{"formula": "UAu2", "sg": "#65", "case": "+3% (001) biaxial strain, out-of-plane dimension fixed", "xc": "hybrid DFT (HSE06)", "net magnetic moment μ [μB/atom]": 0.0}
{"formula": "CsKMoBr6", "sg": "F-43m", "xc": "DFT (r2SCAN)", "net magnetic moment μ [μB/atom]": 0.2}
{"formula": "MnSnSe4", "sg": "#10", "case": "all spins aligned parallel", "xc": "DFT-LDA", "net magnetic moment μ [μB/atom]": 0.4}
{"formula": "MnGeBr4", "sg": "#12", "xc": "hybrid DFT (HSE06)", "net magnetic moment μ [μB/atom]": 0.8}
{"formula": "K2SrMnV2O8", "sg": "P-3m1", "xc": "hybrid DFT (HSE06)", "net magnetic moment μ [μB/atom]": 0.4}
{"formula": "SrCuO2", "sg": "Cmcm", "case": "-2% uniaxial strain along [010]", "xc": "HISS", "net magnetic moment μ [μB/atom]": 0.2}
{"formula": "CoPt", "sg": "#123", "case": "in the unit cell of RuPt", "xc": "DFT (PBEsol)", "net magnetic moment μ [μB/atom]": 1.2, "experiment": "unstrained CoPt (P4/mmm): net moment 1.2 μB/atom"}
{"formula": "Hf2CoIn", "sg": "#123", "xc": "DFT-LDA", "net magnetic moment μ [μB/atom]": 0.0}
{"formula": "Ag3CuRu2", "sg": "Amm2", "case": "+1.5% biaxial strain in the (001) plane", "xc": "DFT (PBEsol)", "net magnetic moment μ [μB/atom]": 0.0}
{"formula": "Ca3NiMnO6", "sg": "#167", "case": "-2.4% biaxial strain parallel to (11-20)", "xc": "TASK", "remark": "not the ground state", "net magnetic moment μ [μB/atom]": 0.5}
{"formula": "Mn2CuIn", "sg": "F-43m", "xc": "MS-PBEl", "net magnetic moment μ [μB/atom]": 0.1}
{"formula": "CuFeBi", "sg": "#129", "case": "uniaxial strain ∥ [001]: +1.6%, transverse dimensions constant", "xc": "DFT (PBEsol)", "net magnetic moment μ [μB/atom]": 0.8}
{"formula": "EuCuSF", "sg": "#129", "case": "uniaxial strain ∥ [001]: +2%, transverse dimensions constant", "xc": "DFT (r2SCAN)", "net magnetic moment μ [μB/atom]": 1.8}
{"formula": "FeCoNi5", "sg": "#44", "case": "in the unit cell of FeNi5Pt", "xc": "DFT (r2SCAN)", "net magnetic moment μ [μB/atom]": 1.2}
{"formula": "LiMnAsO", "sg": "#51", "xc": "hybrid DFT (HSE06)", "net magnetic moment μ [μB/atom]": 0.0}
{"formula": "FeRu2", "sg": "#11", "xc": "BEEF-vdW", "net magnetic moment μ [μB/atom]": 0.0}
{"formula": "AgCo4", "sg": "#87", "xc": "DFT-LDA", "net magnetic moment μ [μB/atom]": 1.3}
{"formula": "CaScMn2Ge2", "sg": "P-3m1", "xc": "r2SCAN-L", "net magnetic moment μ [μB/atom]": 1.2}
{"formula": "URhIn", "sg": "#189", "case": "+1.5% (0001) biaxial strain, out-of-plane dimension fixed", "xc": "DFT (r2SCAN)", "net magnetic moment μ [μB/atom]": 0.8}
{"formula": "CoFe3Ni4", "sg": "P4/mmm", "xc": "DFT (PBEsol)", "net magnetic moment μ [μB/atom]": 1.5}
{"formula": "Cr3Ge", "sg": "Fm-3m", "case": "-0.5% biaxial strain in the (111) plane", "xc": "DFT (r2SCAN)", "net magnetic moment μ [μB/atom]": 0.5}
{"formula": "V2Sn3Se10", "sg": "#164", "case": "external pressure of 4 GPa", "xc": "HLE17", "remark": "doubtful: the run may have ended in a false, metastable or unconverged electronic or spin state", "net magnetic moment μ [μB/atom]": 0.2}
{"formula": "Pb2RuTaO6", "sg": "#123", "xc": "AM05", "net magnetic moment μ [μB/atom]": 0.1}
{"formula": "MgZrCoIn", "sg": "#216", "case": "in the unit cell of MgZrIrIn", "xc": "r2SCAN+rVV10", "remark": "doubtful", "net magnetic moment μ [μB/atom]": 0.0}